Calculated properties

* Mn5In2Al [I4/mmm]: DFT (r2SCAN) (remark: doubtful: it relaxed to a cell whose proportions differ from the given one's by over 8%) electronic density of states near the Fermi level (within about 0.2 eV) 0.682 states/eV per atom, spin polarization ratio near the Fermi energy -49.46 %, largest local magnetic moment (spin contribution) 3.832 Bohr magnetons, orbital moment of the most magnetic element 0.008 Bohr magnetons
* CoPtCu₃Al₃ [P4mm, No. 99]: DFT (r2SCAN) bulk modulus B0 165 GPa
* ordered K₂Na₀.₅Li₀.₅BP₂ [Cm, No. 8]: WC computed electronic band gap 1.8 eV
* ordered BeCdSe₁.₅Te₀.₅ [C2, No. 5]: PET-MAD-S 1.6+D3(BJ) (machine-learned potential) Voigt–Reuss–Hill shear modulus 28.10 GPa, Young's modulus E in the Hill approximation 72.77 GPa, Poisson's ratio νH in the Hill approximation 0.295, polycrystalline longitudinal elastic wave velocity vl 4.208 km/s, S-wave velocity of the polycrystalline material 2.270 km/s, θD from elastic constants 264.8 K
* Y₂Fe₁₇ [R3̄m, No. 166]: DFT-PBEsol electronic density of states near the Fermi level (within about 0.4 eV) 1.324 states/eV per atom, spin polarization ratio near the Fermi energy 2.65 %, largest local magnetic moment (spin contribution) 2.409 Bohr magnetons; vs expt.: ordered moment 1.88 μB (for Fe, 10 K, neutron powder diffraction)
* Ba2N6BrCl [Pm]: MS0 (remark: doubtful: it includes the strain energy of another functional's geometry) E_f -0.9 eV atom⁻¹
* ordered Au₄AgIn₀.₅Ga₀.₅ [P2/m, No. 10]: HISS (remark: doubtful: it includes the strain energy of another functional's geometry) total energy with respect to the C2/m-ordered phase -0.982 meV/atom
* BeHg₂ZnTe₄ [R3m, No. 160]: DFT-PBEsol E_f -0.2 eV atom⁻¹
* C₁₈H₄I₄N₄S₄ [P1̄, No. 2], under an applied pressure of 4 GPa: hybrid DFT (HSE06) computed minimum direct band gap 1.904 eV
* Sr₃LaRuZnO₈ [Amm2, No. 38]: DFT (r2SCAN) atomic volume 14 Å3/atom
* GaSb [Pa3̄, No. 205], under biaxial strain of +1.6% in the (111) plane: MS1 computed electronic band gap 0.0 eV; vs expt.: unstrained GaSb (sphalerite, F-43m): band gap 0.7 eV
* Zr₂TiCo₃Cu₆ [Fmmm, No. 69], under biaxial strain of +1.6% in the (001) plane: HISS computed electronic band gap 0.0 eV
* PbAu₂GeO₄ [I222, No. 23]: DFT-PBEsol (remark: doubtful) average electron effective mass 1.46 m₀
* WNi₇ [Fm3̄m, No. 225], +2.4% axial strain in the [111] direction: DFT (r2SCAN) electronic density of states near the Fermi level (within about 0.2 eV) 0.769 states/eV per atom, spin polarization ratio near the Fermi energy -39.13 %
* CoIn₂ [Fddd, No. 70]: DFT (r2SCAN) largest Co–ligand distance in the first coordination shell 2.750 Å
* Y₈Fe [P6̄2m, No. 189]: SevenNet-l3i5 (machine-learned potential) atomic volume 30 Å3/atom
* Li2ZnBr2I2 [P1], -1% uniaxial strain along [010]: hybrid DFT (HSE06) average electron effective mass 0.39 m₀
* NiPt₃ [P4/mmm, No. 123]: DFT-PBEsol (remark: not the ground state) crystal density 19.22 g/cm³, avg. NN distance rNN 2.620 Å, unit-cell parameter a 2.733 Å, cell length c 7.449 Å, mean bond length between the Ni site and its 12 nearest neighbours 2.632 Å
* ordered Hf₀.₅Zr₀.₅NbGa [P4/nmm, No. 129]: DFT (r2SCAN) 589 nm reflectivity 50.72 %, real part of the complex refractive index at 589 nm 2.988, extinction coefficient at 589 nm 2.889, real part of the complex refractive index at 193 nm 2.009, extinction coefficient at 193 nm 1.981
* ordered Cs₀.₅K₀.₅ZnP [P3̄m1, No. 164]: DFT (r2SCAN) θD from elastic constants 302.3 K
* Y₂Pb [P4/nmm, No. 129]: DFT-PBEsol c44 31.70 GPa, Poisson's ratio νH in the Hill approximation 0.244, polycrystalline longitudinal elastic wave velocity vl 3.784 km/s, S-wave velocity of the polycrystalline material 2.201 km/s, θD from elastic constants 237.7 K
* TlCuO2 [P63/mmc], +3% biaxial strain in the (0001) plane, other dimensions held: hybrid DFT (HSE06) (remark: doubtful: the average over energy may be far from the value at the Fermi level itself, and can even change the other way) electronic density of states near the Fermi level (within about 0.2 eV) 0.232 states/eV per atom
* Mg₃Zn₄Te₇ [Cm, No. 8]: BEEF-vdW (remark: doubtful: it includes the strain energy of another functional's geometry) E_f -0.6 eV atom⁻¹
* MnIr₃Al₂ [P3̄m1, No. 164], ↑↓↑↓ spin order: DFT (r2SCAN) largest local magnetic moment (spin contribution) 3.858 Bohr magnetons, energy difference ΔE with respect to the FM-initialised solution 44.18 meV per Mn atom
* Ba₂CaRuSe₆ [I4/m, No. 87], under biaxial strain of -1.2% in the (001) plane: DFT-PBEsol electronic density of states near the Fermi level (within about 0.2 eV) 0.688 states/eV per atom, largest local magnetic moment (spin contribution) 0.000 Bohr magnetons, strain-induced change in total energy 3.269 meV/atom, average in-plane stress (tensile positive) -1.774 GPa
* Ba₄PtAu [C2/m, No. 12]: hybrid DFT (HSE06) atomic volume 49 Å3/atom
* Nb₃Cr₂Mo₄ [P3̄m1, No. 164], fixed Nb₃W₂Mo₄ cell: MACE-MPA-0 (machine-learned potential) bulk modulus B0 172 GPa
* Mg₃Al₂O₆ [R3m, No. 160]: HSEsol computed minimum direct band gap 5.506 eV, directional harmonic mean hole mass ⟨1/mh*⟩⁻¹ 2.685 m₀
* BaNi₂Ga₅ [Immm, No. 71]: DFT (r2SCAN) computed electronic band gap 0.0 eV
* TaVSn₂Se₈ [P1̄, No. 2]: r2SCAN+rVV10 electronic density of states near the Fermi level (within about 0.4 eV) 0.367 states/eV per atom, spin polarization ratio near the Fermi energy 34.09 %, largest local magnetic moment (spin contribution) 1.758 Bohr magnetons
* RbCl3 [R-3m]: DFT (r2SCAN) E_f -1.2 eV atom⁻¹
* TiAgAl [P6₃/mmc, No. 194]: hybrid DFT (HSE06) computed electronic band gap 0.0 eV